DFT results

* AgLaPt (P4/nmm, No. 129): DFT (r2SCAN) resistivity from phonons at 300 K (in the basal plane) 17.19 μΩ cm, resistivity from phonons at 300 K (along c) 21.07 μΩ cm, electron-phonon coupling constant λ 0.308, electrons' mean free path at 300 K 9.916 nm
* EuMn₂P₂ (P-3m1, No. 164): hybrid DFT (HSE06) computed band gap 0.00 eV; vs experiment: EuMn2P2 (trigonal CaAl2Si2-type, P-3m1): band gap 0.68 eV (single crystal, 300 K, FTIR transmission)
* Rh₂PtNiAl₄ (R-3m, No. 166): HSEsol lowest optical phonon at the zone centre (negative if imaginary) 93.65 cm⁻¹
* ZrPt₅Sb (P4/mmm, No. 123): DFT (r2SCAN) volume 17.7 Å³ per atom
* SrLaGa4 (I-4m2), on the lattice of SrLaSi4: rMS-RPBEl density of states within about 0.2 eV of the Fermi level 0.728 states/eV per atom
* Hf₂TaV₃N₆ (R32, No. 155): DFT (r2SCAN) resistivity from phonons at 300 K (in the basal plane) 101.5 μΩ cm, resistivity from phonons at 300 K (along c) 59.72 μΩ cm, electron-phonon coupling constant λ 0.589, electrons' mean free path at 300 K 2.411 nm
* ScCuSeTe (R-3m): hybrid DFT (HSE06) computed smallest direct gap 1.925 eV
* WSe₃ (Pm-3m, No. 221), +0.8% biaxial strain parallel to (001): vdW-DF-cx volume 29.9 Å³ per atom
* ScNiSn (P6₃mc, No. 186): TPSS density of states within about 0.2 eV of the Fermi level 0.765 states/eV per atom
* Sr₄Sb₂O (I4mm, No. 107), +1.2% biaxial strain parallel to (001): DFT (PBEsol) energy relative to the unstrained cell 2.280 meV/atom, mean in-plane stress, positive in tension 1.010 GPa
* CaAl4O7 (C2/c): DFT (PBEsol) mean electronic relative permittivity 2.867, long-wavelength refractive index (mean over directions) 1.693; vs experiment: refractive index 1.64 (single crystal, approximate, 0.4% Nd)
* CdHg₃ZnS₅ (R3m, No. 160): HISS+SOC computed band gap 1.29 eV